Calculated properties

Crystal	Space group	Case	Functional	Calculated band gap [eV]	expt.
Sr5Nb4O15	P-3c1	-	r2SCANh	4.3	optical gap 4.04 eV (at an unstated temperature, from the onset of diffuse reflectance, on a powder)
powellite (CaMoO4)	-	single point on the r2SCAN geometry	HISS	5.6	band gap 3.79 eV (tetragonal scheelite, powder, UV-vis diffuse reflectance)